[PBE+U] gamma-copper(I) iodide: volume = 29 Å³/atom [experiment: volume = 27.74 Å³/atom (diffraction)]
[DFT (PBEsol)] Al2Co (P-3m1): density = 4.671 g/cm³, mean distance to the nearest neighbour = 2.434 Å, lattice constant a = 2.761 Å, lattice constant c = 6.081 Å, mean distance from the Co site to its 6 nearest neighbours = 2.434 Å
[DFT (PBE)] ordered Mg0.5Zn0.5B2C2 (P2/m): electron effective mass = 0.42 m_e
[HSE06@PBE] B1 potassium fluoride: calculated band gap = 8.1 eV [experiment: optical gap = 9.8 eV (lowest absorption peak)]
[MACE-MPA-0+D3(BJ) (machine-learned potential)] ordered In0.75Ga0.25Te (P3m1): shear modulus (Hill average) = 12.20 GPa, Young's modulus (Hill average) = 30.99 GPa, elastic constant C11 = 52.16 GPa, elastic constant C12 = 20.45 GPa, elastic constant C13 = 9.18 GPa, elastic constant C33 = 31.23 GPa
[DFT (PBE)] Ru2TaTi (P4/mmm): volume = 15 Å³/atom
[DFT-LDA] ordered Zr0.5Ti0.5PBr, 2D slab (remark: doubtful): density of states within about 0.2 eV of the Fermi level = 0.298 states/eV per atom
[DFT (PBEsol)] Ni4PdPtFe2 (Pmmm): lattice constant a = 3.612 Å, lattice constant b = 3.628 Å, lattice constant c = 7.249 Å, density = 11.33 g/cm³, mean distance to the nearest neighbour = 2.557 Å
[r2SCAN meta-GGA] InF3 (Pm-3m): volume = 18 Å³/atom [experiment: InF3 (R-3c): volume = 15.19 Å³/atom (diffraction)]
[DFT-LDA] strontium titanate (P4/mbm), +1.6% (110) biaxial strain: calculated smallest direct gap = 1.827 eV [experiment: unstrained SrTiO3 (perovskite, Pm-3m): smallest direct gap = 3.75 eV (ellipsometry)]
[DFT (PBEsol)] Cd2SSe (R3m) (remark: doubtful): static dielectric constant = 11
[MACE-MPA-0 (machine-learned potential)] ordered CuIn0.5Al0.5Se2 (P-3m1) (remark: without LO-TO splitting): highest zone-center phonon = 328 cm-1
[AM05] L12 Pt3Ti (Pm-3m), +1.2% (001) biaxial strain: density of states within about 0.2 eV of the Fermi level = 0.391 states/eV per atom, mean Fermi velocity = 2.706 10⁵ m/s, energy relative to the unstrained cell = 4.434 meV/atom, mean in-plane stress, positive in tension = 3.941 GPa
[DFT (PBEsol)] SnSi3O8 (P2/m), +0.8% biaxial strain in the (001) plane: lattice constant a = 4.344 Å, lattice constant b = 2.839 Å, lattice constant c = 8.705 Å, density = 5.119 g/cm³, mean distance to the nearest neighbour = 1.813 Å, shortest distance from Si to its first shell of neighbours = 1.783 Å
[PET-OMat-S (machine-learned potential)] InFeGdO4 (I4mm) (remark: without LO-TO splitting): highest zone-center phonon = 595 cm-1
[DFT (PBEsol)] La2ScAlO6 (P4/mmm), at 8 GPa (remark: doubtful): hole mass (harmonic mean over directions) = 0.902 m_e